DFT results

Compound & Symmetry & Functional & Result & experiment \\
\hline
scheelite-type potassium periodate & - & PBE+D3 & a 5.772 Å; cell length c 12.644 Å & a = 5.75, c = 12.63 Å (tetragonal) \\
lacunar spinel GaV$_{4}$Se$_{8}$ & F-43m, no. 216 & r²SCAN+D3 & a 10.125 Å & a = 10.141 Å (cubic lacunar spinel, powder, 300 K, x-ray diffraction) \\